Simulation summary

Cd6S3Se2Te (No. 123) was studied in PET-MAD-S 1.6 (machine-learned potential), where its lowest zone-center optical phonon frequency (negative if imaginary) equals -46.78 cm⁻¹. ZrN (No. 194) was studied in WC, where its electronic density of states near the Fermi level (within about 0.2 eV) equals 0.275 states/eV per atom. Cs2HfZrBr6 (No. 164) was studied in DFT (PBEsol), where its average volume per atom equals 31.4 Å^3/atom. InGaPSb (No. 25) (-1.2% biaxial strain in the (100) plane) was studied in DFT (r2SCAN), where its E_strained − E_unstrained equals 3.193 meV/atom and its average in-plane normal stress (+ tensile, − compressive) equals -1.576 GPa. Within DFT (PBEsol), SrHfO3 (Pnma) (+3.6% biaxial strain in the (001) plane) is found to have an average in-plane normal stress (+ tensile, − compressive) of 9.547 GPa. CsKAgAuCl6 (No. 131) was studied in DFT (PBEsol), where its average volume per atom equals 25.9 Å^3/atom. Zn2AsBr (R-3m) was studied in rSCAN, where its electronic density of states near the Fermi level (within about 0.2 eV) equals 0.166 states/eV per atom and its mean magnitude of the group velocity on the Fermi surface equals 7.045 10⁵ m/s. Within DFT (r2SCAN), La5Sn3 (P63/mcm) (on the lattice of Th5Sn3) is found to have a ⟨dNN⟩ of 3.227 Å and a mean first-shell distance ⟨R⟩ for the La site of 3.349 Å. Within DFT (r2SCAN), PtNiSi2 (Pmc21) (+3.6% uniaxial strain along [010]) is found to have an a-axis length of 3.404 Å, a lattice parameter b of 6.021 Å, a c-axis lattice parameter of 5.327 Å, a crystal density of 9.428 g/cc, a ⟨dNN⟩ of 2.331 Å and a shortest Si nearest-neighbour distance of 2.308 Å. LaNbO4 (No. 115) was studied in hybrid DFT (HSE06), where its calculated direct band gap equals 3.453 eV. Experimentally, LaNbO4 (monoclinic fergusonite, C2/c) has a band gap of 4.35 eV (powder, UV-vis diffuse reflectance). BaSrRu2O6 (Amm2) (+1.5% biaxial strain in the (100) plane, other dimensions held) was studied in DFT (PBE), where its net magnetic moment μ equals 0.15 Bohr magnetons per atom. InGaPAs (No. 156) (-0.8% biaxial strain in the (0001) plane) was studied in MACE-MPA-0 (machine-learned potential), where its lowest zone-center optical phonon frequency (negative if imaginary) equals 58.69 cm⁻¹.